Calculated properties

Be2SiO4 [I-4]; r2SCAN; atomic volume: 8.5 Å³/atom [measured: Be2SiO4 (R-3): volume = 8.82 Å³/atom (diffraction)]
Cs2KBiF6 [Fm-3m], (210) surface; r2SCAN+rVV10; E_surf: 0.33 J/m²
hafnium selenite [R-3]; r2SCAN+rVV10; incompressibility: 19 GPa
ZnBa2TeO6 [R-3m]; an independent-particle absorption spectrum (r2SCAN+rVV10, shifted to HSE06's gap); calculated absorption onset relative to the band gap: 0.68 eV; 589 nm birefringence: 0.004; refractive index n (λ = 589 nm): 1.98
Bi2MgBa2F2 [P4/nmm]; r2SCAN+rVV10; width of the transparency window above the lowest plasmon: 0.45 eV; width of the photon-energy interval showing hyperbolic behaviour: 1.35 eV; C*_ab: 19; CIE L*: 50; a* value: -2; b*: -18
Cs3K7Zn4Sn4Te17 [R3m], temperature: 300; Boltzmann equation in PET-MAD, on a structure that the potential relaxed and DFT didn't; directionally averaged lattice contribution to the thermal conductivity at 300 K (MLFF + BTE): 0.24 W/(m K); highest principal lattice thermal conductivity at 300 K from the Peierls–Boltzmann equation with a machine-learned force field: 0.25 W/(m K); lattice contribution to the thermal conductivity at 300 K, minimized over direction (Boltzmann equation, ML interatomic potential): 0.24 W/(m K); lattice thermal conductivity anisotropy ratio κ_max/κ_min at 300 K (BTE, machine-learned potential): 1.06; Tr(κ_L)/3 of the isotope-pure crystal at 300 K from the phonon Boltzmann equation with an ML interatomic potential: 0.24 W/(m K); average fractional linewidth Γ/ω at T = 300 K from the phonon BTE with an ML potential: 6.20 %
NaLi3Cu2Sn2 [R3m]; r2SCAN; formation energy from the elements: -0.24 eV/atom
LiHoS2 [R-3m], carriers: electrons; PBEsol, with the gap widened to HSE06's (remark: 4f levels left out); high-frequency dielectric constant with the band gap corrected to the HSE06 value: 5.4; static dielectric constant ε_0 with a scissor correction to the HSE06 gap: 19.5